DFT results

Within PET-OMat-S (machine-learned potential), 36R-ZnS (R3m) is found to have a formation energy of -0.82 eV per atom. Experiment gives ZnS (phase not stated) a formation enthalpy of -205.3 kJ/mol (298 K).
Within DFT-r2SCAN, tetragonal SrPbNb2O6 (I-42m, tetragonal) is found to have a formation energy of -2.69 eV per atom.
orthorhombic Co3Pd3In2Bi2 (Pmm2, orthorhombic) ((010) in-plane biaxial strain of -1%) was studied in DFT-PBEsol, where its volume equals 17.4 Å³ per atom.
cubic LaSc3N4 (Pm-3m, cubic) (ordered, space group Imma, 50% unlike pairs) was studied in DFT-PBE, where its formation energy equals -1.45 eV per atom.
orthorhombic Nb2AsP (Imm2, orthorhombic) ((001) in-plane biaxial strain of -2.25%) was studied in WC, where its density of states within about 0.2 eV of the Fermi level equals 0.201 states/eV per atom.
HfTi6N7 (I4/mmm) (-2% biaxial strain in the (001) plane) was studied in DFT-r2SCAN, where its density of states within about 0.4 eV of the Fermi level equals 0.393 states/eV per atom, its energy relative to the unstrained cell equals 18.16 meV/atom and its mean in-plane stress, positive in tension equals -15.46 GPa.
hexagonal ScFe5 (P6/mmm, hexagonal) was studied in DFT-PBE, where its density of states within about 0.2 eV of the Fermi level equals 0.907 states/eV per atom, its spin polarisation near the Fermi level equals 13.70 % and its largest spin moment on one atom equals 1.999 μB.
ceria (CeO2) (Fm-3m) (+4.5% shear strain between [110] and [001]) was studied in PBE0, where its calculated smallest direct gap equals 4.360 eV. In experiments on unstrained CeO2 (cubic fluorite, Fm-3m), the smallest direct gap is 3.27 eV (powder, UV-vis absorption).
orthorhombic Mg7PbSe6Te2 (Amm2, orthorhombic) (-2.4% uniaxial deformation along [001]) was studied in PBE+D3(BJ), where its energy relative to the unstrained cell equals 0.978 meV/atom and its uniaxial stress, positive in tension equals -0.363 GPa.
Within optB88-vdW, tetragonal Ba3Ti2SnO9 (P4/mmm, tetragonal) is found to have a formation energy of -3.21 eV per atom.
Within DFT (LDA), monoclinic MgZnO2 (Cm, monoclinic) (-0.75% uniaxial deformation along [100]) is found to have an electron effective mass of 0.25 electron masses.
orthorhombic TiSi (Cmmm, orthorhombic) ((010) in-plane biaxial strain of +4.5%) was studied in DFT-PBEsol, where its density of states within about 0.2 eV of the Fermi level equals 0.491 states/eV per atom, its energy relative to the unstrained cell equals 22.00 meV/atom and its mean in-plane stress, positive in tension equals 3.909 GPa.
Within revTPSS, tetragonal MgCdGe2P4 (I-4, tetragonal) ((001) biaxial strain, ε∥ = +2.4%, ε⊥ = 0) is found to have an electron effective mass of 0.13 electron masses.
Within DFT-r2SCAN, orthorhombic NbVN2 (Pmm2, orthorhombic) ((001) in-plane biaxial strain of +0.75%) is found to have a volume of 9.8 Å³ per atom.
Within r2SCAN+rVV10, Fe2GaP (P21) is found to have a magnetic moment of 0.67 μB per atom.
Within rSCAN, trigonal In4TeSeS2 (P3m1, trigonal) (remark: doubtful: it includes the strain energy of another functional's geometry) is found to have a formation energy of -0.60 eV per atom.
rhombohedral Sr3InFeO6 (R-3c, rhombohedral) was studied in PBE+U, where its calculated gap between filled and empty bands at the mesh's k-points, which can be wider than the band gap (0 if under 0.1 eV) equals 2.34 eV.
tetragonal Ag2GaAlS4 (I-4, tetragonal) was studied in DFT-PBE, where its hole mass (harmonic mean over directions) equals 0.598 m_e.
NaAuTe (P63/mmc) (-0.5% uniaxial strain along [0001]) was studied in vdW-DF, where its lowest optical phonon at the zone centre (negative if imaginary) equals -44.38 cm⁻¹.
rhombohedral Zr2Ta3C5 (R-3m, rhombohedral) ((0001) in-plane biaxial strain of -1.2%) was studied in RPBE, where its calculated band gap equals 0.00 eV.
Within r2SCAN+D3(BJ), Sc3In2N5 (I4/mmm) (+1% biaxial strain in the (001) plane) is found to have a volume of 11.9 Å³ per atom.
Within DFT (LDA), tetragonal Sr2HfMnO6 (P4/mmm, tetragonal) (relaxed from P4/mmm) (remark: not the ground state) is found to have a magnetic moment of 0.30 μB per atom.
Within DFT-PBE, orthorhombic ScAl3N4 (Pmm2, orthorhombic) is found to have a volume of 11.6 Å³ per atom.
Within DFT-PBEsol, KSrZrNbO6 (P4/nmm) (+2.25% biaxial strain in the (001) plane) is found to have a calculated band gap of 1.00 eV.
Within RPBE, trigonal HfZr2N3 (P-3m1, trigonal) is found to have a density of states within about 0.2 eV of the Fermi level of 0.295 states/eV per atom.
trigonal WCrN2 (P-3m1, trigonal) was studied in DFT-PBEsol (remark: doubtful), where its volume equals 9.0 Å³ per atom.
Within GW (G0W0@PBE), zincblende AlP (F-43m, cubic) is found to have a calculated smallest direct gap of 4.134 eV. Experimentally, it has a smallest direct gap of 3.6 eV (298 K, at zone centre).
BiSbCr2O6 (R3) was studied in DFT-PBE, where its formation energy equals -1.38 eV per atom.
rutile TiO2 (P42/mnm) (+2% uniaxial strain along [001]) was studied in GFN1-xTB (tight binding), where its calculated band gap equals 1.45 eV. Experiment gives unstrained TiO2 (P42/mnm) a band gap of 2.92 eV (polycrystal, 93% dense, diffuse reflectance).
Within DFT-PBEsol, monoclinic HfWZr2Si4 (Pm, monoclinic) is found to have a mean distance from the Zr site to its 7 nearest neighbours of 2.706 Å.
Within PET-OMat-S (machine-learned potential), trigonal NiAg2In (P3m1, trigonal) is found to have a volume of 17.6 Å³ per atom.
Within MACE-MPA-0+D3(BJ) (machine-learned potential), KSbS2 (R-3m) is found to have a bulk modulus of 43 GPa.